First-principles data

compound  symmetry  case  functional  remark  result  observed
IrGe4  P3121  -  r²SCAN  -  unit-cell parameter a 6.235 Å; c 7.802 Å  a = 6.209, c = 7.779 Å (single crystal, 300 K, X-ray diffraction)
NbPt2(110) surface  I4/mmm  4.8 Å slab  HISS  -  calculated E_gap 0.0 eV  -
Hf2CN(001) surface  I41/amd  9.1 Å slab  r²SCAN+D3(BJ)-ATM  -  surface formation energy 1.9 J m⁻²  -
Zr5TiZn6  Cmmm  neutral Ti-on-Zn antisite (next to 1 Ti, 6 Zn and 7 Zr), 36-atom cell  BEEF-vdW  -  density of states within about 0.4 eV of the Fermi energy 0.785 states/eV per atom  -
TaMoNiAl(110) surface  F-43m  6.5 Å slab  PBEsol  -  surface formation energy 2.3 J m⁻²  -
RbScS2  -  film with its surfaces parallel to the (11-20) planes, ~10 Å thick, outermost Rb replaced by K  LDA  -  electron affinity χ 3.1 eV  -
V2Fe3Si  P63/mmc  Ti at the vanadium position, substituted fraction x = 1/12  PBEsol  -  density of states within about 0.4 eV of the Fermi energy 1.148 states/eV per atom; spin polarization P close to the Fermi level 0.57 %; M_tot per cell 26.61 μ_B; largest on-site spin moment 1.428 μ_B  -
BaSr2Cu  R3m  Na at the Sr position (site 1 of 2), substituted fraction x = 1/14  r²SCAN+SOC  doubtful: it includes the strain energy of another functional's geometry  ΔE_sub 0.7 eV  -
monoclinic NaN3  -  -  PBEsol  -  hole effective mass (harmonic mean over directions) 2.311 m_e  -
palmierite-type Ba3Nb2O8  R-3m  Ce substituting for Nb, 1 in 4  HSE06  -  M_tot per cell 1 μ_B; largest on-site spin moment 0.262 μ_B  -
Pd6InBi2  -  film with its surfaces parallel to the (10-10) planes, film thickness ~13 Å, plane indexed on the ordered lattice  HSE06  -  work function 4.3 eV  -
ScAu2Al  Fm-3m  -  PBEsol  -  calculated E_gap 0.0 eV  band gap 0 eV (a metal, no gap)
LaSc2Al2  P4/mbm  (100) surface, 4.3 Å film  HSE06  doubtful: it includes the strain energy of another functional's geometry  surface formation energy 1.4 J m⁻²  -
CaAu2Al  R-3m  -  MACE-MPA-0 (machine-learned potential)  -  G_VRH 27.14 GPa; Young's modulus (Voigt–Reuss–Hill average) 70.40 GPa; elastic constant C11 122.4 GPa; elastic constant C12 52.15 GPa; elastic constant C13 38.61 GPa; elastic constant C33 59.07 GPa  -
ordered In0.125Ga0.375Al0.5As  Cm  Ge at the As position (site 5 of 8), substituted fraction x = 1/24  HSE06  doubtful  calculated largest energy gap near the Fermi level 1.332 eV  -
Cr2PdTe6  P-31m  free-standing 2D crystal, number of layers: 1  MS-B86bl  -  net magnetic moment μ 0.6 μB/atom  -
CoCuSnBi  P3m1  (11-20) surface, 8.1 Å film  HSE12  -  calculated E_gap 0.0 eV  -
BaMg3(0001) surface  P63/mmc  8.0 Å slab  HSE06  -  calculated E_gap 0.0 eV  -
LaYBi2  R-3m  neutral Y-on-La antisite defect, cell size N_atoms = 28  HSE06  -  density of states within about 0.4 eV of the Fermi energy 0.105 states/eV per atom  -
Nb2Mo3  R-3m  -  rMS-RPBEl  -  density of states within about 0.2 eV of the Fermi energy 0.557 states/eV per atom  -
Sc6Zn2CS  C2/m  -  HSE06  -  bulk modulus B0 79 GPa  -
Pt3CuAl6  P3m1  neutral interstitial B, supercell size: 40 atoms, reference: pure elements  r²SCAN  -  formation energy E_f 2.6 eV  -
RbICl  P-1  -  TPSSh  -  calculated largest energy gap near the Fermi level 2.829 eV; calculated E_LUMO − E_HOMO 2.829 eV  -
Ta2NbMoCo8  P3m1  -  PBEsol  -  density of states within about 0.4 eV of the Fermi energy 1.489 states/eV per atom; spin polarization P close to the Fermi level -2.95 %; largest on-site spin moment 0.304 μ_B  -